DFT results

Within DFT-PBEsol, Mg3ZnO (Pm-3m) is found to have a volume of 15 Å³/atom.

Within DFT (LDA), ordered Sr₀.₅Ca₀.₅ScPO (Pm, no. 6) is found to have a hole mass (harmonic mean over directions) of 0.512 m_e.

Within SCAN, SbAuNiSn (P3m1, no. 156) is found to have an energy of formation of -0.3 eV/atom.

Within MACE-MPA-0 (machine-learned potential), SrRhGa (P4/nmm, no. 129) (-0.75% biaxial strain in the (001) plane) is found to have a lowest optical phonon at the zone centre (negative if imaginary) of 84.70 cm⁻¹.

Within DFT-PBEsol, Fe₆BGe₂ (P6̄2m, no. 189) is found to have a net moment of 1.4 μB/atom.

Cs2Na2HgSb2 (R-3m) was studied in PET-OMat-S+D3(BJ) (machine-learned potential) (remark: without LO-TO splitting), where its top optical phonon equals 192 cm-1.

Within DFT (LDA), Sc₃N (R3̄c, no. 167) is found to have an energy of formation of -1.1 eV/atom.

Within PBEsol+SOC, Sr₂ZnCuO₄ (Amm2, no. 38) is found to have a calculated band gap of 0.0 eV.

Al₃B₂P₅ (R3m, no. 160) was studied in DFT-PBEsol, where its calculated smallest direct gap equals 1.282 eV.

Within hybrid DFT (HSE06), BaCu₂GeSe₄ (I222, no. 23) (+1.5% biaxial strain in the (001) plane) is found to have a volume of 27 Å³/atom.

Within DFT (r2SCAN), ordered Mg₀.₅Zn₀.₅O (P3̄m1, no. 164) (at 10 GPa) is found to have a mean lattice thermal conductivity at 300 K of 11.59 W/(m K), a lattice thermal conductivity across the c axis at 300 K of 13.34 W/(m K), a lattice thermal conductivity along the c axis at 300 K of 8.079 W/(m K) and a mean lattice thermal conductivity at 300 K with a single isotope of each element of 11.96 W/(m K).

Within DFT-PBEsol, LaSc3S4 (Pm-3m) is found to have a volume of 19 Å³/atom.

Within hybrid DFT (HSE06), Ag₃SeF₂ (Immm, no. 71) is found to have a volume of 17 Å³/atom.

ordered Ga₀.₂₅Al₀.₇₅N (R3̄m, no. 166) (-0.75% uniaxial strain along [1-100]) was studied in PET-OMat-S (machine-learned potential), where its volume equals 9 Å³/atom.

Within DFT (r2SCAN), Ti₆NbAlC₄ (P6̄m2, no. 187) is found to have an energy of formation of -0.8 eV/atom.

LuYO₃ (P2/m, no. 10) was studied in SevenNet-l3i5 (machine-learned potential), where its volume equals 13 Å³/atom.

Within OFR2, HfNbPtS6 (P3m1) is found to have a calculated band gap of 0.0 eV.

BaZrN₂ (P4/nmm, no. 129) (at 12 GPa) was studied in hybrid DFT (HSE06), where its calculated band gap equals 1.9 eV. In experiments on BaZrN2 (P4/nmm) at ambient pressure, the band gap is 1.97 eV (polycrystal, optical absorption edge).

Within r2SCAN+D3(BJ), AgBC₄P₂N₂ (Cmm2, no. 35) is found to have an energy of formation of 0.6 eV/atom.

Within DFT-PBEsol, ordered Zr₂As₀.₇₅P₀.₂₅ (I4mm, no. 107) is found to have an energy of formation of -1.0 eV/atom.

RuNi₈ (I4/mmm, no. 139) was studied in MACE-MPA-0 (machine-learned potential), where its volume equals 11 Å³/atom.

Within MACE-MPA-0 (machine-learned potential), TaCo2Al (Fm-3m) is found to have a lowest optical phonon at the zone centre (negative if imaginary) of 180.4 cm⁻¹.

Within PBEsol+DMFT, Mo₃Ru₂Ni (P6̄m2, no. 187) is found to have a largest lasting moment of a d shell in the paramagnet of 0.114 μB, a largest instantaneous moment of a d shell of 1.777 μB and a mass enhancement of the quasiparticles of 1.195.

Within v2-sregTM, Zr₂TaSiC₄ (P3m1, no. 156) (+1.5% biaxial strain in the (11-20) plane) is found to have a density of states within about 0.2 eV of the Fermi level of 0.409 states/eV per atom.

Within DFT-PBEsol, Cs₂RbPF₆ (Fm3̄m, no. 225) is found to have a bulk modulus of 34 GPa.

Within hybrid DFT (HSE06), Li2BaP2 (I4/mmm) is found to have a volume of 20 Å³/atom.

Within DFT (r2SCAN), Ca₂Os₂SiGeC (Cm, no. 8) is found to have a density of 7.649 g/cm³, a mean distance to the nearest neighbour of 2.263 Å, a lattice constant a of 11.07 Å, a lattice constant b of 4.107 Å, a lattice constant c of 7.132 Å and a β of the conventional cell of 129.8 °.

Y2VAu3 (R-3m) was studied in DFT-PBEsol, where its lowest optical phonon at the zone centre (negative if imaginary) equals 20.67 cm⁻¹.

FeAuF₆ (R3̄, no. 148) was studied in DFT-PBEsol, where its largest spin moment on one atom equals 3.478 μB.

NiPdZn₂As₂ (P4̄m2, no. 115) was studied in LAK (remark: doubtful: it includes the strain energy of another functional's geometry), where its energy of mixing from NiZnAs and PdZnAs in the F-43m structure equals -14.71 meV/atom.

cobalt(II) sulfide (P4/nmm, no. 129) was studied in GAM, where its net moment equals 0.3 μB/atom.

Within rVV10, Au3Ga3S3Te2Se (P31m) is found to have an elastic constant C33 of 38.64 GPa, an elastic constant C44 of 9.59 GPa and a Poisson's ratio (Hill average) of 0.312.